First-principles data

Formula & Space group & Case & Theory & Remark & Volume [Å³/atom] & measured \\
\hline
Ba2CaS3 & Immm & - & SOGGA11 & - & 30.2 & - \\
Bi2O3 & R-3c & - & PET-OMAD-S (machine-learned potential) & - & 15.8 & Bi2O3 (P-421c): volume 16.88 Å³/atom (diffraction) \\
SrAl2C2 & P-3m1 & - & PET-OMAD-S (machine-learned potential) & - & 13.9 & - \\
RbBC & P63/mmc & - & PET-MAD-S 1.6 (machine-learned potential) & - & 12.7 & - \\
HfTiNb2Se8 & C2/m & - & r²SCAN+D3(BJ) & - & 22.6 & - \\
Y3ZnCu2 & P4/mmm & - & r²SCAN+D3(BJ)+SOC & - & 20.9 & - \\
TiNbO4 & I-4m2 & +2% uniaxial strain along [001] & PBEsol & - & 12.2 & - \\
FeRu3 & C2/m & - & r2SCAN & not the ground state & 13.3 & - \\
LaAg3Al & Cm & - & BEEF-vdW & - & 22.4 & - \\
Ca2HgGe & I4/mmm & - & PBEsol & - & 24.5 & - \\
Ti2Ru5Ir & Amm2 & - & r2SCAN & - & 14.1 & - \\
Se5S3 & P1 & - & r²SCAN+D3(BJ) & - & 27.8 & - \\
2H-TaS2 & P63/mmc & +3% uniaxial strain along [1-100] & rVV10 & - & 20.1 & unstrained TaS2 (P63/mmc): volume 19.18 Å³/atom (diffraction) \\
YScO4 & Cm & at 9 GPa & HSE06 & - & 11.1 & - \\
HfZrLiAg & P4mm & - & PBEsol & - & 19.0 & - \\
ZrMn2O6 & P-31m & pressure: 10 GPa & r2SCAN & not the ground state & 9.9 & - \\